First-principles data

Fe3O4 (iron(II,III) oxide) (Fd-3m), +0.8% (110) biaxial strain by PBEsol (remark: not the ground state) => net magnetic moment μ 0.86 μ_B/atom [experiment: unstrained Fe3O4 (magnetite, Fd-3m): saturation moment per atom 0.586 μB (0 K)]
KMnS2 (C2/c) by HSEsol => largest local spin magnetic moment μ_spin 2.082 μ_B
LiVSSe (Cm) by TPSS => calculated energy band gap 0.00 eV
PbHfO2S (P4/mmm), at 6 GPa by LDA => ΔV/V0 -4.011 %
CuMn2BiTe4 (Cm), +4.5% biaxial (010) strain at constant perpendicular cell length by PBE (remark: doubtful) => strain energy Es 32.07 meV/atom
KNi3F7 (Imma) by PBE+U => lattice parameter a 6.989 Å, lattice parameter b 10.89 Å, c lattice constant 7.356 Å
1T-tin disulfide by PBE+D3(BJ) => calculated energy band gap 1.16 eV [experiment: band gap 2.34 eV (indirect absorption edge at 5-300 K)]
ordered W0.5Mo0.5 (Cmmm), -4.5% biaxial (001) strain at constant perpendicular cell length by PBEsol => lowest Γ-point phonon frequency excluding acoustic modes (imaginary reported as negative) 161.4 cm-1
B20 manganese monosilicide, under uniaxial strain of +0.8% in the [111] direction by LDA => density of states within about 0.2 eV of the Fermi energy 0.936 states/eV per atom, spin polarisation near the Fermi level -8.75 %, largest local spin magnetic moment μ_spin 0.650 μ_B, strain energy Es 0.748 meV/atom, axial stress under uniaxial loading (tensile positive) 3.058 GPa [experiment: unstrained MnSi (cubic B20, P213): ordered moment 0.4 μB (for Mn, helimagnetic ordered state)]
nickeline (nickel arsenide), +2% (10-10) biaxial strain by PET-OMat-S (machine-learned potential) => volume per atom 14.6 Å^3/atom [experiment: unstrained NiAs (P63/mmc): volume 14.07 Å³/atom (diffraction)]
ZnTe (zinc telluride) (F-43m) by HSE06+SOC => calculated minimum direct energy gap 1.798 eV [experiment: band gap 2.25 eV (zinc blende)]
Si11C (Pm), -1% biaxial strain in the (001) plane by MACE-MPA-0 (machine-learned potential) => strain energy Es 2.004 meV/atom, average in-plane normal stress (+ tensile, − compressive) -1.743 GPa
Mn2InB2 (Cmmm), +1.8% shear strain between [001] and [100] by LDA => density of states within about 0.2 eV of the Fermi energy 0.750 states/eV per atom
La3NbO7 (Cmcm) by r2SCAN (remark: doubtful) => effective mass of electrons 1.51 m₀
ordered PdGe0.5Si0.5 (P2_1), +3% (100) biaxial strain by PBEsol => longest Pd–neighbour distance in the first coordination sphere 3.320 Å, lattice strain perpendicular to the (100) planes -3.040 %
VTe2, sheet by PBEsol => WF 4.62 eV